Within RS-DDH, silver zinc tin sulfide (Ag2ZnSnS4) [I-42m] ((110)-plane biaxial strain: +1%, cell clamped out of plane) is found to have a computed smallest direct gap of 1.407 eV.
scandium sulfide (Sc2S3) [C2/m] was studied in DFT-HSE06, where its computed smallest direct gap equals 2.530 eV. Experiment gives Sc2S3 (Fddd) a band gap of 2.8 eV.
Within DFT-HSE06, beryllium zinc sulfide (BeZnS2) [P3m1] (-3% [1-100] uniaxial strain) is found to have a computed smallest direct gap of 4.209 eV.
Within DFT-HSE06, scandium aluminum nitride (ScAl4N5) [I-4m2] (-2.25% [100] uniaxial strain) is found to have a computed smallest direct gap of 3.719 eV. Experiment gives Al0.8Sc0.2N (alloy, P63mc) a band gap of 5.0 eV (film, absorption edge from spectroscopic ellipsometry).
Within DFT-HSE06, BeZn4S5 [I-4m2] (+2.4% biaxial strain in the (001) plane, other dimensions held) is found to have a computed smallest direct gap of 3.471 eV, an energy relative to the unstrained cell of 11.09 meV/atom and a mean in-plane stress, positive in tension of 3.757 GPa.
Cu2ZnGeTe3S [Cm] (uniaxial ε_[010] = +3.6%, ε_⊥ = 0) was studied in DFT-HSE06, where its computed smallest direct gap equals 0.487 eV.
Within HSE06+D3, hafnium ruthenium iodide (HfRuI6) [P-31m] (under biaxial strain of -0.75% in the (0001) plane) is found to have a computed smallest direct gap of 2.618 eV, an energy relative to the unstrained cell of 0.281 meV/atom and a mean in-plane stress, positive in tension of -0.108 GPa.
Within B3LYP, indium gallium aluminum antimonide (InGa2AlSb4) [Amm2] (under biaxial strain of -1% in the (100) plane) is found to have a computed smallest direct gap of 1.101 eV.
Within evGW0@r²SCAN, scandium aluminum nitride (Sc2AlN3) [C2/c] is found to have a computed smallest direct gap of 2.867 eV.
Zr2PbGeS6Se2 [Cm] (under biaxial strain of +0.5% in the (100) plane) was studied in HISS, where its computed smallest direct gap equals 1.586 eV.
EuMnSbF [Pmmn] (at a pressure of 1.5 GPa) was studied in DFT-r2SCAN (remark: doubtful: the gap is so narrow that the bands may be crossed or inverted), where its computed smallest direct gap equals 0.136 eV.
Within DFT-HSE06, cubic WO3 ((111)-plane biaxial strain: +3.6%, cell clamped out of plane) is found to have a computed smallest direct gap of 2.529 eV, an energy relative to the unstrained cell of 59.76 meV/atom and a mean in-plane stress, positive in tension of 18.25 GPa. As measured, unstrained WO3 (P21/c) has a smallest direct gap of 3.5 eV (direct optical gap, photoelectrochemical).
Within TASK, strontium titanium nitride (SrTiN2) [P4/nmm] is found to have a computed smallest direct gap of 1.427 eV. Measurements on it find a band gap of 1.63 eV (polycrystal, optical absorption edge).
Within DFT-HSE06, Cd3Zn3S2Se4 [P3m1] is found to have a computed smallest direct gap of 1.787 eV.
Within DFT-PBEsol, strontium calcium lithium phosphide (SrCaLi2P2) [P-3m1] is found to have a computed smallest direct gap of 1.343 eV.
calcium tin oxide (CaSnO3) [R-3] was studied in DFT-PBEsol, where its computed smallest direct gap equals 3.387 eV.